Calculated properties

DFT-r2SCAN gives a Sc$_{11}$Os$_{4}$(1 1 0) slab (space group Fm$\bar{3}$m) a specific surface energy of 1.65 J/m2.

r2SCAN+rVV10 gives ordered Hf$_{0.5}$Ti$_{0.5}$C (space group R$\bar{3}$m) a mass per unit volume of 9.22 g/cc, a ΔE vs. competing phases of 46 meV/atom, a crystal binding energy relative to isolated atoms of 7.78 eV/atom and a density of states at the Fermi level of 0.12 per eV per atom.

r2SCAN+rVV10 gives a Zr$_{3}$Si(1 1 0) slab (space group P4$_{2}$/n) a specific surface energy of 2.04 J/m2.

r2SCAN, against HSE06's band edges gives an iron interstitial in Cu$_{2}$ZnSnSe$_{2}$S$_{2}$ (space group Fmm2) a donor transition level below the conduction band minimum of 0.08 eV and a min(E$_{T}$ − E$_{V}$, E$_{C}$ − E$_{T}$) for the deepest defect level of 0.39 eV.

DFT-r2SCAN gives the (221) surface of TiMo2B2 (space group P4/mbm) a specific surface energy of 3.34 J/m2.

DFT-r2SCAN gives BaPuO3 (space group Pm-3m) a net magnetic moment μ of 0.00 μB per atom.

DFT-r2SCAN predicts that perovskite CaMoO$_{3}$ has a maximum on-site magnetic moment of 0.86 Bohr magnetons, a J$_{s}$ of 0.00 T and a lowest energy among non-FM spin configurations, referenced to FM of -90 meV per magnetic atom.

r2SCAN+rVV10 predicts that TeBrCl (space group P2$_{1}$/c) has a net magnetic moment μ of 0.00 μB per atom.

DFT-r2SCAN predicts that G-phase Ti$_{6}$Co$_{7}$Al$_{16}$ has a lowest antisite pair formation energy of 0.89 eV.

DD-r2SCANH with spin-orbit coupling predicts that RbCuPdSe5 (space group P21/m) has a difference between the lowest direct and fundamental band gaps (E$_{dir}$ − E$_{g}$) in DD-r2SCANH of 0.05 eV.

r2SCAN+rVV10 predicts that Nb$_{5}$S$_{8}$ (space group C2/m) has a mass per unit volume of 5.05 g/cc, a ΔE vs. competing phases of 40 meV/atom, a crystal binding energy relative to isolated atoms of 5.80 eV/atom and a density of states at the Fermi level of 0.26 per eV per atom.

HSE06, as a correction to r2SCAN+rVV10 predicts that a Cd$_{3}$PCl$_{3}$(0001) slab (space group P$\bar{3}$m1) (atoms: as cut, against: water) (remark: from the mean of two faces 1.1 eV apart) has an ionization energy (HSE06) of 7.41 eV and an E$_{vac}$ − E$_{C}$ (HSE06) of 4.49 eV.

DFT-r2SCAN predicts that Li3Be2PbAs (space group P-4m2) (no spin) has an average volume per atom of 15.1 A^3/atom.

DFT-HSE06 gives Sc$_{2}$InN (space group P6$_{3}$/mmc) a net magnetic moment μ of 0.00 μB per atom.

vdW-DF3-opt2 predicts that ZrTe$_{2}$ (space group P$\bar{3}$m1) has a theoretical energy band gap of 0.00 eV.

DFT-r2SCAN predicts that Al$_{6}$C$_{3}$N$_{2}$ (space group R$\bar{3}$m) has a K$_{0}$ of 182 GPa.

r2SCAN+rVV10 gives an In$_{5}$Bi$_{2}$Te(3 1 0) slab (space group I4/mcm) a specific surface energy of 0.43 J/m2.

DFT-r2SCAN predicts that Zn$_{3}$V$_{2}$O$_{8}$ (space group Cmce) has an energy to create one oxygen vacancy on a crystal facet of 3.27 eV.

DFT-r2SCAN predicts that NiAs-type ZrTe (space group P63/mmc) has a mass per unit volume of 7.53 g/cc, a ΔE vs. competing phases of 82 meV/atom, a crystal binding energy relative to isolated atoms of 4.94 eV/atom and a density of states at the Fermi level of 0.38 per eV per atom.

r2SCAN+U predicts that ZnNiO$_{2}$ (space group R$\bar{3}$m) has a modulus of elasticity in shear of 85 GPa and a Young modulus of 225 GPa.

Experimentally, Ca2Pt3O8 (R-3m) has a volume of 13.13 Å³/atom (diffraction). DFT-HSE06 gives Ca$_{2}$Pt$_{3}$O$_{8}$ (space group R$\bar{3}$m) an average volume per atom of 13.1 A^3/atom.

DFT-r2SCAN gives a SrRhSi$_{2}$(1 1 0) slab (space group Cmcm) a specific surface energy of 1.01 J/m2.

DFT-r2SCAN gives Ta$_{8}$Ru (space group I4/mmm) a mass per unit volume of 16.38 g/cc, a ΔE vs. competing phases of 8 meV/atom, a crystal binding energy relative to isolated atoms of 7.92 eV/atom and a density of states at the Fermi level of 0.93 per eV per atom.

DFT-r2SCAN predicts that RbHfTiN$_{3}$ (space group Cmcm) has a mass per unit volume of 6.83 g/cc, a ΔE vs. competing phases of 16 meV/atom and a crystal binding energy relative to isolated atoms of 5.80 eV/atom.